formula	symmetry	system	method	result	lab value
α-TeO2	-	under uniaxial strain of +2% in the [001] direction	r²SCAN	volume 15.1 Å³/atom	unstrained TeO2 (P41212): volume 14.66 Å³/atom (diffraction)
Sr2Zn2As3	C2/m	(001) in-plane biaxial strain of -3.6%	r²SCAN	lattice constant a 15.70 Å; lattice constant b 4.129 Å; lattice constant c 12.03 Å; density 5.499 g/cm³; mean distance to the nearest neighbour 2.670 Å; shortest distance from Sr to its first shell of neighbours 3.010 Å	Sr2Zn2As3 (C2/m): a = 16.212, b = 4.275, c = 11.955 Å (on the paper's own axes)